Calculated properties

GaB2N2P (space group I-4m2), at 3 GPa
functional: M08-HX
calculated lowest direct band-gap energy E_dir: 4.631 eV

RuCu8 (space group I4/mmm), at 3 GPa
functional: PET-MAD-S 1.6 (machine-learned potential)
mean atomic volume: 11.5 Å³ per atom

cubic HfSi7 (space group Fm-3m)
functional: r²SCAN
mean atomic volume: 14.8 Å³ per atom

tetragonal LaPdGe2Si (space group I4mm)
functional: rev-vdW-DF2
calculated band-gap energy: 0.00 eV

Mg2Cd3S2Te3 (space group Imm2)
functional: r²SCAN
mh* (harmonic average over directions): 0.531 m_0

tetragonal LiRbK2OI2 (space group I4mm)
functional: LDA
remark: without LO-TO splitting
top zone-centre optical mode: 637 cm⁻¹

trigonal LiScSeTe (space group P3m1)
functional: PBEsol
remark: without LO-TO splitting
top zone-centre optical mode: 368 cm⁻¹

monoclinic RbGaBr3 (space group C2/m)
functional: PBEsol
transverse sound velocity vt of the polycrystalline aggregate: 0.864 km s⁻¹
Debye temperature ΘD from the average sound velocity: 87.57 K

cubic TiPtSi (space group F-43m)
functional: PBEsol+DMFT
largest persistent d-electron local moment in the paramagnet: 0.045 Bohr magnetons
max. d-shell μ_inst: 1.573 Bohr magnetons

tetragonal Zn2Ag2Al (space group I4/mmm)
functional: r²SCAN
out-of-plane (c-axis) ρλ product: 11.15 10⁻¹⁶ Ω m²

Zn4S3Te (space group P3m1)
functional: r²SCAN
remark: without LO-TO splitting
top zone-centre optical mode: 336 cm⁻¹

CaSnO3 (space group Cmcm)
functional: PBEsol
modulus of rigidity (Hill average): 71.72 GPa
Young's modulus (Voigt–Reuss–Hill average): 184.0 GPa
maximum zone-centre vibrational frequency of the computational cell: 667.3 cm⁻¹
Hill-averaged Poisson ratio: 0.283
vL (polycrystal): 6.482 km s⁻¹
transverse sound velocity vt of the polycrystalline aggregate: 3.568 km s⁻¹
measured: CaSnO3 (Pnma): shear modulus 89.3 GPa (powder, ultrasonic interferometry); CaSnO3 (orthorhombic, Pnma): longitudinal speed of sound 6.97 km/s (polycrystal), transverse speed of sound 4.02 km/s (polycrystal)

orthorhombic KLiCu2Br4 (space group I222), uniaxial strain ∥ [010]: +1%, transverse dimensions constant
functional: GLLB-SC
calculated band-gap energy: 4.38 eV

orthorhombic Sr2Zn3O5 (space group Immm)
functional: r²SCAN
mean atomic volume: 12.9 Å³ per atom

orthorhombic PdAgO2 (space group Pmmm), (001) in-plane biaxial strain of -2%
functional: HSE06
mean density of states in a window of roughly ±0.2 eV centred on EF: 0.229 states/eV per atom
Fermi velocity averaged over the Fermi surface: 4.728 10⁵ m/s
energy relative to the unstrained structure: 6.388 meV atom⁻¹
mean in-plane normal stress in the tension-positive convention: -3.789 GPa

cubic MgZnSn (space group F-43m)
functional: PBEsol
bulk elastic modulus: 55 GPa

trigonal In3PAsSb (space group P3m1)
functional: HISS
calculated lowest direct band-gap energy E_dir: 0.274 eV

PdSi (space group P4/nmm)
functional: OFR2
calculated band-gap energy: 0.00 eV
measured: PdSi (B31, Pnma): band gap 0 eV (a metal, no gap)

cubic Ti2MoCu (space group Fm-3m)
functional: PET-OMat-S (machine-learned potential)
wavenumber of the lowest-lying optical phonon at the Brillouin zone centre (negative if imaginary): 179.4 cm⁻¹

orthorhombic Al4AsSb3 (space group Amm2), pressure: 2 GPa
functional: r²SCAN
wavenumber of the lowest-lying optical phonon at the Brillouin zone centre (negative if imaginary): 51.17 cm⁻¹
Tr(κL)/3 at 300 K: 40.93 W m-1 K-1
average lattice thermal conductivity of the isotopically pure crystal at 300 K: 41.84 W m-1 K-1

rhombohedral RbLaO2 (space group R3m), lattice fixed to that of CsLaO2
functional: HSE06
calculated band-gap energy: 4.43 eV

orthorhombic KBa2AsO5 (space group Immm)
functional: SevenNet-l3i5 (machine-learned potential)
E_f: -1.97 eV/atom

tetragonal In4AlP5 (space group I-4m2)
functional: MACE-MPA-0+D3(BJ) (machine-learned potential)
remark: without LO-TO splitting
top zone-centre optical mode: 401 cm⁻¹

tetragonal Y6Mg2AlIn3 (space group I4mm)
functional: PET-MAD-S 1.6 (machine-learned potential)
E_f: -0.45 eV/atom

rhombohedral La2CoNiO6 (space group R-3), [11-20], [1-100] shear strain component = +1.2%
functional: PBEsol
mean density of states in a window of roughly ±0.2 eV centred on EF: 0.637 states/eV per atom
near-EF spin polarization: -55.96 %
largest single-site spin moment (m_max): 0.922 Bohr magnetons

CuAl3Sb2Te2 (space group P-4m2)
functional: PBEsol
mh* (harmonic average over directions): 0.220 m_0
modulus of rigidity (Hill average): 26.87 GPa
Young's modulus (Voigt–Reuss–Hill average): 69.41 GPa
C11: 97.58 GPa
C12: 25.53 GPa

tetragonal Ti3Co2Ag (space group P4/mmm)
functional: PBEsol
mean atomic volume: 14.0 Å³ per atom

tetragonal In4P2BiSb (space group P-4m2)
functional: PET-OMAD-S (machine-learned potential)
modulus of rigidity (Hill average): 19.61 GPa
Young's modulus (Voigt–Reuss–Hill average): 51.80 GPa
C11: 79.35 GPa
C12: 25.15 GPa
C13: 39.71 GPa
C33: 65.16 GPa

BeZn4SeTe4 (space group R3m)
functional: PBEsol
calculated band-gap energy: 0.86 eV

monoclinic CaLaLiS3 (space group C2/m)
functional: r²SCAN
average distance from the La site to its 6 nearest neighbors: 2.872 Å

triclinic KAgCaSeS (space group P-1)
functional: DD-r2SCANH
calculated lowest direct band-gap energy E_dir: 4.478 eV

tetragonal ScIn4N5 (space group I-4m2)
functional: HSE06
electron effective mass: 0.15 m_0